DFT results

- Ce2BiTe in P4/mmm: r²SCAN+rVV10, with faces that a learned potential relaxed and DFT didn't 5 nm particle formation energy from slabs optimized with a machine learning potential rather than DFT -1.238 eV atom⁻¹
- Si(CN2)2 in Pn-3m, (100) surface: r2SCAN meta-GGA (remark: a learned potential puts a cut that couldn't be used 0.38 J/m² lower) electron affinity at the semilocal level 2.88 eV, semilocal IP 7.70 eV
- Pt5Sn2 in P4/mmm, (112) surface: r2SCAN meta-GGA r2SCAN energy change on adsorption of H2O without dissociation -0.34 eV
- La2Ir2Si in C2/c: r2SCAN meta-GGA volume per atom 21.7 A^3/atom
- NdPt2Zn9 in I41/amd, (210) surface: r2SCAN meta-GGA vacuum work function 4.13 eV
- SbSi15F64 in P-43m: rev-vdW-DF2 formation energy per atom -3.11 eV atom⁻¹
- Cu2MgSiSe4 in Pmn21: r²SCAN+rVV10 flatness of the Wulff construction 1.43, percentage of total facet area from the dominant form in the equilibrium morphology 36 %, ⟨γ⟩_Wulff 0.47 J/m²
- KCu4AsS4 in P21: r2SCAN meta-GGA volumetric mass density 4.26 g/cc, formation energy ΔEcp relative to the most competing phases 21 meV/atom, energy of cohesion 3.58 eV atom⁻¹
- Ni3ZnB2 in C2/m, (001) surface: RPBE Ead of O using RPBE 0.36 eV, *CO adsorption energy ΔE from RPBE -0.37 eV, E_ads(O) − E_ads(CO) (RPBE) 0.73 eV
- (103) ZnGaPbSb3 surface in Imm2: r²SCAN+rVV10 surface energy σ 0.54 J/m²
- Sn2WO5 in P21/c, interstitial Na: the study of a defect in HSE06 (with r²SCAN+rVV10's lattice and size correction) donor level below the CBM (HSE06) 0.43 eV, depth of the deepest CTL from the closest band edge (HSE06 hybrid functional) 0.43 eV
- LaY15Mo16O48 in Cm, (001) surface: r²SCAN+U (remark: may be polar) surface energy σ 1.80 J/m²
- BiTa3O9 in P21/m: HSE06 hybrid DFT magnetic moment 0.00 Bohr magnetons per atom
- (10-1) Li3Cd2SbO6 surface in C2/m: r2SCAN meta-GGA H2O adsorption energy (ΔE_ads) at a cationic metal or metalloid center -0.85 eV
- SbSe2 in C2/m, (010) surface: r²SCAN+D4 surface energy σ 0.31 J/m²
- Sb8Se9S3 in P-1: HSE06+D3 calculated Eg 1.44 eV
- Ti5Sb3 in Pnma: DFT (PBEsol) magnetic moment 0.00 Bohr magnetons per atom
- PtSnS in P213: r2SCAN meta-GGA magnetic moment 0.00 Bohr magnetons per atom
- FeNi2 in I41/amd: r2SCAN meta-GGA max. atomic moment 3.08 μB, saturation magnetisation μ_0M_s 1.57 T, Fermi-level spin polarization magnitude 71 %, energy of the lowest non-ferromagnetic order relative to the ferromagnetic state 74 meV per magnetic atom [experiment: FeNi2 (alloy, Fm-3m): saturation moment per atom 1.444 μB (2 K, SQUID)]
- (10-14) Ti3MoIr2 surface in P-3m1: r2SCAN meta-GGA vacuum work function 3.81 eV
- Tl2SnCl4F2 in I4/mmm: HSE06+D3 formation energy per atom -1.60 eV atom⁻¹
- NiAs-type PtBi in P63/mmc, (10-10) surface: r²SCAN+rVV10 surface energy σ 0.88 J/m²
- (110) Sr2BN2F surface in Pnma: r2SCAN meta-GGA surface energy σ 0.76 J/m²
- CaCuSb in P63/mmc: r²SCAN+rVV10 volumetric mass density 5.43 g/cc, formation energy ΔEcp relative to the most competing phases -58 meV/atom, energy of cohesion 3.83 eV atom⁻¹, N(EF) 0.03 per eV per atom